Computed values

WSeTe (space group P6₃mc), -0.75% biaxial strain parallel to (0001) by PBE+D3(BJ) (remark: without LO-TO splitting) -> highest phonon wavenumber at q = 0 (without LO–TO splitting) 282 cm-1
α-strontium disilicide, -3% biaxial strain parallel to (111) by PET-OMat-S (machine-learned potential) (remark: without LO-TO splitting) -> highest phonon wavenumber at q = 0 (without LO–TO splitting) 434 cm-1
HfPdAl (space group F4̄3m), using the HfAuAl cell parameters by DFT (PBEsol) (remark: without LO-TO splitting) -> highest phonon wavenumber at q = 0 (without LO–TO splitting) 230 cm-1
AlSb (aluminium antimonide) (space group Cmcm), +3% [010] uniaxial strain by DFT (PBEsol) (remark: without LO-TO splitting) -> highest phonon wavenumber at q = 0 (without LO–TO splitting) 259 cm-1 [measured: unstrained AlSb (F-43m): highest zone-centre phonon 319 cm⁻¹ (infrared reststrahlen reflectivity)]
GeSiC₂ (space group P6̄m2), +0.75% biaxial strain parallel to (0001) by PBE+D3(BJ) (remark: without LO-TO splitting) -> highest phonon wavenumber at q = 0 (without LO–TO splitting) 893 cm-1
BAlSb2 (space group P-4m2), +1.2% uniaxial strain along [110] by DFT (PBE) (remark: without LO-TO splitting) -> highest phonon wavenumber at q = 0 (without LO–TO splitting) 501 cm-1
TaSnS4 (space group P-6m2) by optB88-vdW (remark: without LO-TO splitting) -> highest phonon wavenumber at q = 0 (without LO–TO splitting) 381 cm-1
NbAs (niobium monoarsenide) (space group I4₁md), -1% biaxial strain parallel to (001) by PET-OMAD-S (machine-learned potential) (remark: without LO-TO splitting) -> highest phonon wavenumber at q = 0 (without LO–TO splitting) 278 cm-1 [measured: unstrained NbAs (body-centred tetragonal, non-centrosymmetric (C4v), I41md): highest zone-centre phonon 275 cm⁻¹ (single crystal, 300 K, Raman spectroscopy)]
graphite (carbon) (space group P6₃/mmc), -0.5% biaxial strain parallel to (0001) by GFN1-xTB (tight binding) (remark: without LO-TO splitting) -> highest phonon wavenumber at q = 0 (without LO–TO splitting) 1537 cm-1 [measured: unstrained C (hexagonal graphite, P63/mmc): highest zone-centre phonon 1588 cm⁻¹ (298 K, E1u mode, infrared-active, infrared reflectance)]
VN (vanadium(III) nitride) (space group P6₃/mmc), +0.5% biaxial strain parallel to (0001) by PET-OMat-S (machine-learned potential) (remark: without LO-TO splitting) -> highest phonon wavenumber at q = 0 (without LO–TO splitting) 669 cm-1
NbP (niobium monophosphide) (space group P6̄m2), +1% biaxial strain parallel to (0001) by DFT (PBEsol) (remark: without LO-TO splitting) -> highest phonon wavenumber at q = 0 (without LO–TO splitting) 368 cm-1 [measured: unstrained NbP (non-centrosymmetric body-centred tetragonal (NbAs type), I41md): highest zone-centre phonon 389.2 cm⁻¹ (single crystal, 300 K, polarized micro-Raman)]
HfZrN₂ (space group P6̄m2) by PET-OMAD-S (machine-learned potential) (remark: without LO-TO splitting) -> highest phonon wavenumber at q = 0 (without LO–TO splitting) 635 cm-1
MnAsS (space group Pnma) by MACE-MPA-0 (machine-learned potential) (remark: not the ground state; without LO-TO splitting) -> highest phonon wavenumber at q = 0 (without LO–TO splitting) 291 cm-1
B1 silver monobromide, -1% biaxial strain parallel to (111) by AM05 (remark: without LO-TO splitting) -> highest phonon wavenumber at q = 0 (without LO–TO splitting) 89 cm-1 [measured: unstrained AgBr (Fm-3m): highest zone-centre phonon 85 cm⁻¹ (25 K, far-infrared reflection)]
SnCSi2O8 (space group C2) by DFT (PBE) (remark: without LO-TO splitting) -> highest phonon wavenumber at q = 0 (without LO–TO splitting) 1140 cm-1
Ga₂NbSbO₈ (space group Cm) by MACE-MPA-0 (machine-learned potential) (remark: without LO-TO splitting) -> highest phonon wavenumber at q = 0 (without LO–TO splitting) 882 cm-1
Ag₂CoMnO₄ (space group I4̄m2) by PET-OMat-S (machine-learned potential) (remark: without LO-TO splitting) -> highest phonon wavenumber at q = 0 (without LO–TO splitting) 437 cm-1
MgNi₂O₃ (space group P3̄m1), -2% biaxial strain parallel to (0001) by DFT (PBEsol) (remark: without LO-TO splitting) -> highest phonon wavenumber at q = 0 (without LO–TO splitting) 550 cm-1
Al₂NP (space group P3m1) by PET-OMat-S (machine-learned potential) (remark: without LO-TO splitting) -> highest phonon wavenumber at q = 0 (without LO–TO splitting) 626 cm-1
KI (potassium iodide) (space group P6₃/mmc), P = 1 GPa by PBE+D3(BJ) (remark: without LO-TO splitting) -> highest phonon wavenumber at q = 0 (without LO–TO splitting) 157 cm-1 [measured: KI (Fm-3m): highest zone-centre phonon 101 cm⁻¹ (film, far-infrared transmission)]
TiVSi₂ (space group Pmmm) by DFT (PBE) (remark: without LO-TO splitting) -> highest phonon wavenumber at q = 0 (without LO–TO splitting) 427 cm-1
Ba₂LaAl₃O₉ (space group P3̄m1) by PET-OMat-S (machine-learned potential) (remark: without LO-TO splitting) -> highest phonon wavenumber at q = 0 (without LO–TO splitting) 630 cm-1
WSSe, sheet by DFT (PBEsol) (remark: without LO-TO splitting) -> highest phonon wavenumber at q = 0 (without LO–TO splitting) 406 cm-1
Na₂MgCd (space group P6₃/mmc), +1.5% [11̄00] uniaxial strain by DFT (PBE) (remark: without LO-TO splitting) -> highest phonon wavenumber at q = 0 (without LO–TO splitting) 195 cm-1
Hf₃ZrO₈ (space group P4̄2m), under uniaxial strain of -3% in the [001] direction, other dimensions fixed by DFT (r2SCAN) (remark: without LO-TO splitting) -> highest phonon wavenumber at q = 0 (without LO–TO splitting) 732 cm-1
Fe₂Pt₃Ni₃ (space group Pmm2) by EAM (force field) (remark: without LO-TO splitting) -> highest phonon wavenumber at q = 0 (without LO–TO splitting) 266 cm-1
wurtzite GaN (space group P63mc), +2% biaxial strain in the (0001) plane by revPBE+D3(BJ) (remark: without LO-TO splitting) -> highest phonon wavenumber at q = 0 (without LO–TO splitting) 665 cm-1 [measured: unstrained GaN (P63mc): highest zone-centre phonon 692 cm⁻¹ (300 K, inelastic x-ray scattering)]
Mg₃Cd₃As₄ (space group P4̄2m) by DFT (PBEsol) (remark: without LO-TO splitting) -> highest phonon wavenumber at q = 0 (without LO–TO splitting) 307 cm-1
CaTe (calcium monotelluride) (space group P6₃/mmc) by PET-OMat-S (machine-learned potential) (remark: without LO-TO splitting) -> highest phonon wavenumber at q = 0 (without LO–TO splitting) 240 cm-1
3R-molybdenum(IV) selenide, -0.75% biaxial strain parallel to (0001) by PBE+D3(BJ) (remark: without LO-TO splitting) -> highest phonon wavenumber at q = 0 (without LO–TO splitting) 348 cm-1 [measured: MoSe2 (monolayer, P63/mmc): highest zone-centre phonon 355.1 cm⁻¹ (monolayer, 4 K, near-resonant Raman)]
GaP (gallium monophosphide) (space group F4̄3m), using the InP cell parameters by PBEsol+D3 (remark: without LO-TO splitting) -> highest phonon wavenumber at q = 0 (without LO–TO splitting) 274 cm-1 [measured: unstrained GaP (zinc blende, F-43m): highest zone-centre phonon 367 cm⁻¹ (Raman spectroscopy)]
Cd2LiGe (space group F-43m) by PET-OMAD-S (machine-learned potential) (remark: without LO-TO splitting) -> highest phonon wavenumber at q = 0 (without LO–TO splitting) 234 cm-1